First-principles data

1. Al9LaSr2 (space group R-3m), on the lattice of Ca2LaAl9: DFT (PBEsol) phonon-limited basal-plane resistivity at 300 K 27.61 micro-ohm cm, c-axis resistivity due to electron-phonon scattering at 300 K 35.84 micro-ohm cm, e-ph coupling constant 0.373, mean free path of electrons at 300 K 7.359 nm
2. AuIn2 (space group I4/mcm): DFT (PBEsol) phonon-limited basal-plane resistivity at 300 K 13.08 micro-ohm cm, c-axis resistivity due to electron-phonon scattering at 300 K 16.90 micro-ohm cm, e-ph coupling constant 0.632, mean free path of electrons at 300 K 8.833 nm; vs expt.: AuIn2 (Fm-3m): resistivity = 6.3 μΩ cm (273 K)
3. AlRu2P (space group P4/mmm): r2SCAN meta-GGA phonon-limited basal-plane resistivity at 300 K 6.629 micro-ohm cm, c-axis resistivity due to electron-phonon scattering at 300 K 8.133 micro-ohm cm, e-ph coupling constant 0.234, mean free path of electrons at 300 K 27.21 nm
4. GaPdZr (space group P-6m2), on the lattice of NbPdGa: r2SCAN meta-GGA phonon-limited basal-plane resistivity at 300 K 51.16 micro-ohm cm, c-axis resistivity due to electron-phonon scattering at 300 K 12.69 micro-ohm cm, e-ph coupling constant 0.579, mean free path of electrons at 300 K 4.587 nm
5. Y4CNO2 (space group I4/mmm), on the lattice of Sc4CNO2: DFT (PBEsol) phonon-limited basal-plane resistivity at 300 K 12.02 micro-ohm cm, c-axis resistivity due to electron-phonon scattering at 300 K 14.71 micro-ohm cm, e-ph coupling constant 0.302, mean free path of electrons at 300 K 14.85 nm
6. GaY3N (space group Pm-3m), -0.8% uniaxial strain along [001]: r2SCAN meta-GGA phonon-limited basal-plane resistivity at 300 K 27.02 micro-ohm cm, c-axis resistivity due to electron-phonon scattering at 300 K 27.16 micro-ohm cm, e-ph coupling constant 0.243, mean free path of electrons at 300 K 8.638 nm
7. ZnCuIrSr (space group R3m): r2SCAN meta-GGA phonon-limited basal-plane resistivity at 300 K 13.34 micro-ohm cm, c-axis resistivity due to electron-phonon scattering at 300 K 56.79 micro-ohm cm, e-ph coupling constant 0.266, mean free path of electrons at 300 K 10.11 nm
8. InAuPtCa (space group R3m), on the lattice of SrPtAuIn: DFT (PBEsol) phonon-limited basal-plane resistivity at 300 K 18.11 micro-ohm cm, c-axis resistivity due to electron-phonon scattering at 300 K 79.45 micro-ohm cm, e-ph coupling constant 0.759, mean free path of electrons at 300 K 5.202 nm
9. CuMoV2 (space group P4/nmm): r2SCAN meta-GGA phonon-limited basal-plane resistivity at 300 K 20.50 micro-ohm cm, c-axis resistivity due to electron-phonon scattering at 300 K 34.69 micro-ohm cm, e-ph coupling constant 0.353, mean free path of electrons at 300 K 7.341 nm
10. Zn3GaCu2 (space group P-4m2), on the lattice of Cu2GaAl3: DFT (PBEsol) phonon-limited basal-plane resistivity at 300 K 6.438 micro-ohm cm, c-axis resistivity due to electron-phonon scattering at 300 K 6.995 micro-ohm cm, e-ph coupling constant 0.489, mean free path of electrons at 300 K 11.89 nm
11. Ta2GeC (space group P63/mmc): r2SCAN meta-GGA phonon-limited basal-plane resistivity at 300 K 19.78 micro-ohm cm, c-axis resistivity due to electron-phonon scattering at 300 K 15.92 micro-ohm cm, e-ph coupling constant 0.381, mean free path of electrons at 300 K 8.772 nm
12. ZnNb2C (space group P63/mmc): r2SCAN meta-GGA phonon-limited basal-plane resistivity at 300 K 57.73 micro-ohm cm, c-axis resistivity due to electron-phonon scattering at 300 K 55.86 micro-ohm cm, e-ph coupling constant 0.312, mean free path of electrons at 300 K 6.420 nm
13. Hf2TaCN (space group R3m), on the lattice of Hf2ZrCN: DFT (PBEsol) phonon-limited basal-plane resistivity at 300 K 52.65 micro-ohm cm, c-axis resistivity due to electron-phonon scattering at 300 K 33.09 micro-ohm cm, e-ph coupling constant 0.373, mean free path of electrons at 300 K 6.301 nm
14. AgZn (space group P-3m1): DFT (PBEsol) phonon-limited basal-plane resistivity at 300 K 5.780 micro-ohm cm, c-axis resistivity due to electron-phonon scattering at 300 K 4.097 micro-ohm cm, e-ph coupling constant 0.310, mean free path of electrons at 300 K 19.87 nm; vs expt.: AgZn (phase not stated): resistivity = 6.2 μΩ cm (298 K)
15. Zr2AlC MAX phase (space group P63/mmc): DFT (PBEsol) phonon-limited basal-plane resistivity at 300 K 14.43 micro-ohm cm, c-axis resistivity due to electron-phonon scattering at 300 K 60.94 micro-ohm cm, e-ph coupling constant 0.242, mean free path of electrons at 300 K 10.22 nm
16. PdCu (space group R-3m), on the lattice of PdAg: r2SCAN meta-GGA phonon-limited basal-plane resistivity at 300 K 6.873 micro-ohm cm, c-axis resistivity due to electron-phonon scattering at 300 K 6.208 micro-ohm cm, e-ph coupling constant 0.223, mean free path of electrons at 300 K 15.91 nm; vs expt.: unstrained PdCu (Pm-3m): resistivity = 5.48 μΩ cm (polycrystal, 295 K, resistometry)
17. SnV4B2Se (space group P-6m2), on the lattice of V4SnC2Se: DFT (PBEsol) phonon-limited basal-plane resistivity at 300 K 22.21 micro-ohm cm, c-axis resistivity due to electron-phonon scattering at 300 K 39.89 micro-ohm cm, e-ph coupling constant 0.347, mean free path of electrons at 300 K 6.016 nm
18. ZnYSi (space group I41md), on the lattice of LaZnSi: r2SCAN meta-GGA phonon-limited basal-plane resistivity at 300 K 43.54 micro-ohm cm, c-axis resistivity due to electron-phonon scattering at 300 K 44.25 micro-ohm cm, e-ph coupling constant 0.553, mean free path of electrons at 300 K 4.417 nm
19. Ta2NbIn (space group P4/mmm), on the lattice of Zr2NbIn: r2SCAN meta-GGA phonon-limited basal-plane resistivity at 300 K 40.00 micro-ohm cm, c-axis resistivity due to electron-phonon scattering at 300 K 107.9 micro-ohm cm, e-ph coupling constant 0.532, mean free path of electrons at 300 K 3.876 nm
20. CuIr2Hf (space group I4/mmm), on the lattice of TaIr2Cu: DFT (PBEsol) phonon-limited basal-plane resistivity at 300 K 17.43 micro-ohm cm, c-axis resistivity due to electron-phonon scattering at 300 K 20.07 micro-ohm cm, e-ph coupling constant 0.460, mean free path of electrons at 300 K 6.466 nm
21. AlScSi (space group I4/mmm): r2SCAN meta-GGA phonon-limited basal-plane resistivity at 300 K 19.65 micro-ohm cm, c-axis resistivity due to electron-phonon scattering at 300 K 20.22 micro-ohm cm, e-ph coupling constant 0.353, mean free path of electrons at 300 K 8.347 nm
22. Nb2WV2 (space group R-3m): r2SCAN meta-GGA phonon-limited basal-plane resistivity at 300 K 27.60 micro-ohm cm, c-axis resistivity due to electron-phonon scattering at 300 K 28.61 micro-ohm cm, e-ph coupling constant 1.007, mean free path of electrons at 300 K 2.489 nm
23. BaNbRhAs2 (space group I-4m2): DFT (PBEsol) (remark: doubtful) phonon-limited basal-plane resistivity at 300 K 102.5 micro-ohm cm, c-axis resistivity due to electron-phonon scattering at 300 K 233.9 micro-ohm cm, e-ph coupling constant 0.412, mean free path of electrons at 300 K 2.992 nm
24. Y2SbTe (space group R-3m): r2SCAN meta-GGA phonon-limited basal-plane resistivity at 300 K 21.59 micro-ohm cm, c-axis resistivity due to electron-phonon scattering at 300 K 24.14 micro-ohm cm, e-ph coupling constant 0.298, mean free path of electrons at 300 K 8.738 nm
25. Ir2WSi2 (space group P-3m1): r2SCAN meta-GGA phonon-limited basal-plane resistivity at 300 K 36.93 micro-ohm cm, c-axis resistivity due to electron-phonon scattering at 300 K 32.78 micro-ohm cm, e-ph coupling constant 0.942, mean free path of electrons at 300 K 2.921 nm
26. YNiGa2 (space group R-3m), on the lattice of YNiSi2: r2SCAN meta-GGA phonon-limited basal-plane resistivity at 300 K 16.06 micro-ohm cm, c-axis resistivity due to electron-phonon scattering at 300 K 53.69 micro-ohm cm, e-ph coupling constant 0.432, mean free path of electrons at 300 K 6.923 nm
27. In4CuNi2 (space group I4/mmm): r2SCAN meta-GGA phonon-limited basal-plane resistivity at 300 K 10.80 micro-ohm cm, c-axis resistivity due to electron-phonon scattering at 300 K 12.32 micro-ohm cm, e-ph coupling constant 0.377, mean free path of electrons at 300 K 10.40 nm
28. TaV3Ge2C2 (space group P3m1): r2SCAN meta-GGA phonon-limited basal-plane resistivity at 300 K 30.73 micro-ohm cm, c-axis resistivity due to electron-phonon scattering at 300 K 49.22 micro-ohm cm, e-ph coupling constant 0.532, mean free path of electrons at 300 K 4.652 nm
29. ordered W0.75Mo0.25Si2 (space group P4/mmm): r2SCAN meta-GGA phonon-limited basal-plane resistivity at 300 K 14.14 micro-ohm cm, c-axis resistivity due to electron-phonon scattering at 300 K 10.11 micro-ohm cm, e-ph coupling constant 0.085, mean free path of electrons at 300 K 44.99 nm
30. V4MgC2Sb (space group P-6m2): r2SCAN meta-GGA phonon-limited basal-plane resistivity at 300 K 68.68 micro-ohm cm, c-axis resistivity due to electron-phonon scattering at 300 K 82.11 micro-ohm cm, e-ph coupling constant 0.615, mean free path of electrons at 300 K 2.492 nm
31. Ni6GeSi2 (space group P-62m): r2SCAN meta-GGA phonon-limited basal-plane resistivity at 300 K 16.59 micro-ohm cm, c-axis resistivity due to electron-phonon scattering at 300 K 10.58 micro-ohm cm, e-ph coupling constant 0.205, mean free path of electrons at 300 K 12.07 nm
32. Rh2Sc3Mg3 (space group P-62m): r2SCAN meta-GGA phonon-limited basal-plane resistivity at 300 K 34.99 micro-ohm cm, c-axis resistivity due to electron-phonon scattering at 300 K 39.82 micro-ohm cm, e-ph coupling constant 0.421, mean free path of electrons at 300 K 5.887 nm